formula; space group; case; observed; theory; remark; result
wurtzite MgTe; P63mc; +1% biaxial strain in the (11-20) plane; unstrained MgTe (β, wurtzite, P63mc): band gap = 3.49 eV (direct); SCAN; -; theoretical electronic band gap 3.0 eV
O6 Sn1 Sr2 Zr1; #87; -; -; rigid-ion Morse (force field); without LO-TO splitting; highest Γ-point phonon frequency 903 cm^-1
LiMg6MnO8; P4/mmm; -; -; DFT (LDA); -; "electronic DOS in a window of about ±0.4 eV centered on the Fermi energy 0.053 states/eV per atom; spin polarization ratio near the Fermi energy 25.59 %; highest spin moment of any atom 3.565 μB"
ordered Sn0.25Si0.75S2; #5; -; -; DFT (r2SCAN); doubtful; hole conductivity effective mass (directional harmonic mean) 1.819 mₑ
Ge1 Mn1 O3; #161; -; -; RPBE; -; theoretical electronic band gap 0.0 eV
In1 Sb1 Se2 Te1; #160; -; -; PBE+D3(BJ); -; "elastic constant C33 39.26 GPa; elastic constant C44 8.90 GPa; Poisson's ratio (Hill) 0.335"
4H-ZnS; #186; -; band gap = 3.85 eV (4H); GW (G0W0@PBE); -; theoretical smallest direct gap 3.124 eV
TaWCN; Pmm2; -; -; MACE-MPA-0 (machine-learned potential); -; volume 11 Å³/atom
Ca1 O6 Pb1 Sr1 Ti1; #82; under biaxial strain of -0.75% in the (001) plane; -; DFT (PBEsol); -; "strain energy 1.145 meV per atom; mean biaxial stress (tension positive) -1.937 GPa"
C1 N1 Ru1 V1; #156; -; -; DFT (PBEsol); -; electronic DOS in a window of about ±0.2 eV centered on the Fermi energy 0.510 states/eV per atom
Ge3 Pt1 Se3 Te1; #123; -; -; LAK; doubtful: it includes the strain energy of another functional's geometry; formation enthalpy 0.1 eV/atom
ordered Cd0.75Hg0.25S; #156; +2% [11-20] uniaxial strain; -; DFT (PBEsol); -; effective mass of electrons 0.07 mₑ
YSc2InN4; I-4m2; -; -; SevenNet-l3i5 (machine-learned potential); -; volume 13 Å³/atom
Ga1 In5 Se6; -; 2D sheet, in-plane strain: +3%, biaxial; -; r2SCAN+rVV10; -; electron affinity χ 4.5 eV
Hf1 Nb1 O4; #115; fixed HfTiO4 cell; -; DFT (PBE); -; electronic DOS in a window of about ±0.2 eV centered on the Fermi energy 0.688 states/eV per atom
KBi2; Fd-3m; +2.4% biaxial strain in the (001) plane; -; PBE+D3(BJ); doubtful; electronic DOS in a window of about ±0.2 eV centered on the Fermi energy 0.596 states/eV per atom
Ge3 Pb1 Se3 Te1; #123; -; -; MACE-MPA-0 (machine-learned potential); -; B0 51 GPa
Zn6SSe5; P3m1; -; -; DFT (LDA); -; effective mass of electrons 0.12 mₑ
Br1 Nd1 O1; #129; -; volume = 20.49 Å³/atom (diffraction); MACE-MPA-0 (machine-learned potential); not the ground state; volume 21 Å³/atom
ordered W0.5Mo0.5STe; -; 2D sheet, in-plane strain: +1%, biaxial; -; DFT (PBEsol); -; "hole conductivity effective mass (directional harmonic mean) 0.531 mₑ; strain energy 2.378 meV per atom; mean normal membrane stress (tension positive) 1.270 N/m"
ordered In0.5Al0.5As0.5Sb0.5; #25; -; -; DFT (PBE); -; volume 29 Å³/atom
Co3 Ni1 Ru1 Si10; #8; at 4 GPa; -; DFT (r2SCAN); -; volume 13 Å³/atom
Ga3 P1 Sb2; #44; under biaxial strain of -2.4% in the (010) plane; -; DFT (r2SCAN); -; "distance from gallium to the furthest atom in its first coordination sphere 2.643 angstrom; (010) out-of-plane strain 1.398 %"
AlB2-type MoB2; -; -; volume = 8.36 Å³/atom (diffraction); DFT (LDA); -; volume 9 Å³/atom
Ag1 Mo1; #65; -; -; DFT (PBEsol); -; "electronic DOS in a window of about ±0.2 eV centered on the Fermi energy 0.653 states/eV per atom; ⟨vF⟩ 5.915 10⁵ m/s"
SrPbTi2O6; P4/mmm; -; -; DFT (LDA); -; theoretical smallest direct gap 2.021 eV
O2 Sc2 Se1; #139; at 5 GPa; -; DFT (PBE); -; volume 14 Å³/atom
S3 Se1 Te2 Zn6; #157; -; -; DFT (PBE); without LO-TO splitting; highest Γ-point phonon frequency 284 cm^-1
rocksalt TlCl; #225; -; TlCl (Pm-3m): zone-centre TO phonon = 63 cm⁻¹ (infrared reflectivity oscillator fit); DFT (PBEsol); without LO-TO splitting; highest Γ-point phonon frequency 77 cm^-1
ordered Sn0.5Si0.5O2; #65; under biaxial strain of -0.8% in the (100) plane; -; GW (G0W0@PBE); -; theoretical smallest direct gap 3.855 eV
Ru2IrNiAl4; R-3m; -; -; DFT (PBEsol); -; "density 9.030 g/cm³; mean nearest-neighbour (NN) spacing 2.522 angstrom; a 4.181 angstrom; c lattice constant 20.45 angstrom; Ir-site bond length averaged over the 8 nearest neighbours 2.568 angstrom"
Co4 Fe5 Ni1; #65; +2.4% biaxial strain parallel to (001), zero out-of-plane strain; unstrained Co4 Fe5 Ni1 (alloy, Im-3m): saturation moment per atom = 2.126 μB (300 K, VSM saturation at room temperature); RPBE; -; net magnetization 2.2 μ_B/atom